DFT results

We ran G0W0 with spin-orbit coupling on aluminum tantalate (space group Cmmm, #65) and found that its calculated electronic band gap is 4.09 eV.
When Ca2CdZnS4 (space group I-42m) is calculated with HSE, the calculated direct gap E_g^dir is 3.30 eV and the calculated band gap with SOC is 3.12 eV.
We ran r²SCAN+rVV10 on CuHg8Zn3Se12 (space group P1) and found that its heat of formation is -0.36 eV per atom.
We ran r²SCAN on the (10-12) surface of Y5Pb3 (space group P63/mcm) and found that its E_vac − E_F is 3.62 eV.
We ran GGA-PBEsol on the (012) surface of Sr2CuGeSi2 (space group Fmmm) and found that its E_vac − E_F is 3.44 eV.
In experiments on LiSrGaN2 (C2/m), the volume is 13.00 Å³/atom (diffraction). We ran r²SCAN on LiSrGaN2 (space group C2/m) and found that its average volume per atom is 13.0 Å^3/atom.
We ran the study of a defect (r²SCAN+rVV10, against HSE06's band edges, with one trapped carrier's self-interaction removed) on the Bi_Cd defect in Cd2ZnTe3 (space group Cc, #9) and found that its defect formation energy for a midgap Fermi level, minimized over the allowed atomic chemical potentials is 1.09 eV and its defect formation energy at mid-gap on the lowest-energy site under the most favorable growth conditions is 1.09 eV.
In the lab, RuTe2 (pyrite type, Pa-3) shows a formation enthalpy of -179 kJ/mol (298 K). We ran r²SCAN+rVV10 on marcasite-type ruthenium ditelluride (non-spin-polarized) and found that its heat of formation is -0.41 eV per atom.
When Zr5Ge3 (space group P63/mcm) is calculated with r²SCAN, the heat of formation is -0.88 eV per atom.
We ran GW (G0W0@r²SCAN) on Zn15SnGe16O48 (space group R3, #146) (start: r²SCAN) and found that its calculated electronic band gap is 1.86 eV.
We ran r²SCAN on a (010)-oriented Na3AlAs2 surface (space group Ibam, #72) (remark: on (010), C next to Na, H to As and Na) and found that its kinetic barrier to dissociative adsorption of CH4 gas with the r2SCAN meta-GGA is 1.762 eV, its r2SCAN activation energy for dissociation of adsorbed CH4 is 1.88 eV and its r2SCAN transition-state energy for CH4 dissociation is 1.76 eV.
We ran r²SCAN on Cd2ZnS3 (space group Imm2, #44) and found that its heat of formation is -0.85 eV per atom.